1. zinc monoxide (No. 156), +1.2% equibiaxial strain in (0001): DFT-PBEsol V/N 12.0 Å³/atom; vs measured: unstrained ZnO (P63mc): volume 11.90 Å³/atom (293 K, diffraction)
2. Mo12 Nb1 Ta1 (No. 148), +1.5% equibiaxial strain in (0001): SevenNet-l3i5 (machine-learned potential) V/N 16.3 Å³/atom
3. carbon dioxide (No. 136), external pressure of 4 GPa: rVV10 (remark: without LO-TO splitting) ω_max(Γ) 2284 cm-1; vs measured: CO2 (alpha-CO2 (cubic), Pa-3): highest zone-centre phonon 2344 cm⁻¹ (film, 65 K, infrared transmission spectroscopy)
4. HP1-silicon(IV) sulfide: r2SCAN+rVV10 CBM effective mass 0.65 m0
5. tetragonal thallium monoselenide: BLYP (remark: without LO-TO splitting) ω_max(Γ) 170 cm-1
6. Ni1 Pd1 Si4 Zr2 (No. 6): PET-OMat-S (machine-learned potential) (remark: without LO-TO splitting) ω_max(Γ) 355 cm-1
7. Cu7 Pt3 (No. 8): DFT-r2SCAN DOS near E_F (about ±0.2 eV) 0.401 states/eV per atom
8. C26H8Cl2F14N2O4 (No. 2): SevenNet-l3i5+D3(BJ) (machine-learned potential) V/N 11.5 Å³/atom
9. C4H4As8 (P21/c), at 4 GPa: PBE0 calculated band gap E_g 0.58 eV
10. Nb1 Ru3 V1 W1 (No. 99): revTPSS (remark: doubtful: it includes the strain energy of another functional's geometry) E_f -0.10 eV/atom
11. Al1 Ga1 Li2 S1 Se3 (No. 1): DFT-r2SCAN directional harmonic mean hole mass ⟨1/m_h*⟩⁻¹ 0.610 m0
12. VCrPt6 (P4/mmm), -1.5% biaxial strain in the (001) plane: DFT-PBEsol V/N 14.2 Å³/atom
13. CdSn2S3 (I4/mmm): DFT-r2SCAN DOS near E_F (about ±0.2 eV) 0.041 states/eV per atom
14. Hf1 Ir2 Y1 (No. 123): MACE-MPA-0 (machine-learned potential) E_f -0.88 eV/atom
15. Mo2 Ni1 W1 (No. 123): DFT-PBEsol V/N 14.1 Å³/atom
16. Au1 Mo1 Pt1 (No. 65), at the lattice parameters of MoPdPt: DFT-r2SCAN B_0 305 GPa
17. BaZrO3 (I4/mcm), +4.5% shear strain between [100] and [001]: DFT-PBEsol median photon energy of the optical transitions 8.111 eV, E_strained − E_unstrained 7.140 meV per atom, shear stress 3.658 GPa
18. Mo9 Ta2 (No. 12): PET-OMat-S (machine-learned potential) (remark: without LO-TO splitting) ω_max(Γ) 252 cm-1
19. Co1 Ga1 Mg1 (No. 129): DFT-PBEsol calculated band gap E_g 0.00 eV
20. Pt5 W1 (No. 123), external pressure of 15 GPa: DFT-r2SCAN V/N 14.7 Å³/atom
21. Al3 Cu2 Pd1 (No. 123), -1.6% equibiaxial strain in (001): DFT-PBEsol (remark: doubtful) E_strained − E_unstrained 1.960 meV per atom
22. Ag3 Au1 Zn1 (No. 1): DFT-r2SCAN ρ_calc 11.65 g cm⁻³, mean nearest-neighbour (NN) spacing 2.785 Å, cell parameter along the b axis 6.520 Å
23. Ge6O (P-31m): DFT-PBEsol V/N 17.0 Å³/atom
24. C4Cl4S3 (P-1), at 4.5 GPa: HSE06+D3(BJ) V/N 16.8 Å³/atom; vs measured: C4Cl4S3 (P-1) at ambient pressure: volume 21.18 Å³/atom (180 K, diffraction)
25. Fe5 Ni1 Pt6 (No. 65): EAM (force field) lowest Γ-point phonon frequency excluding acoustic modes (imaginary reported as negative) 68.59 cm-1
26. Co3 Fe2 Ge1 (No. 164): DFT (LDA) DOS near E_F (about ±0.2 eV) 1.062 states/eV per atom, degree of spin polarisation around E_F -59.95 %, maximum site-projected spin moment 2.611 μ_B, magnetocrystalline anisotropy energy (positive for an easy axis) -0.009 meV per atom, magnetocrystalline anisotropy energy per unit volume (positive values favor an easy axis) -0.130 MJ/m³, μ_orb of the most magnetic element 0.085 μ_B
27. orthopyroxene magnesium metagermanate: DFT-HSE06 (remark: without LO-TO splitting) ω_max(Γ) 929 cm-1; vs measured: highest zone-centre phonon 903 cm⁻¹ (powder, micro-Raman spectroscopy)
28. La1 N2 Zr1 (No. 166), +1.5% equibiaxial strain in (0001): rev-vdW-DF2 DOS near E_F (about ±0.2 eV) 0.272 states/eV per atom, ⟨v_F⟩ 7.304 10⁵ m/s, E_strained − E_unstrained 6.023 meV per atom, average in-plane stress (tensile positive) 4.482 GPa
29. Hg1 Mg1 P4 Pb2 (No. 82): DFT-r2SCAN B_0 56 GPa
30. Cr (Im-3m), -1% biaxial strain in the (001) plane: vdW-DF DOS near E_F (about ±0.2 eV) 0.687 states/eV per atom, ⟨v_F⟩ 5.500 10⁵ m/s
31. Al1 Fe1 Ru1 Ti1 (No. 216): WC DOS near E_F (about ±0.2 eV) 0.944 states/eV per atom, ⟨v_F⟩ 2.467 10⁵ m/s, degree of spin polarisation around E_F -51.39 %, maximum site-projected spin moment 0.728 μ_B
32. Co3 Pu1 (No. 166), +1% equibiaxial strain in (0001): DFT (LDA) (remark: doubtful) total magnetic moment per atom 0.44 μ_B/atom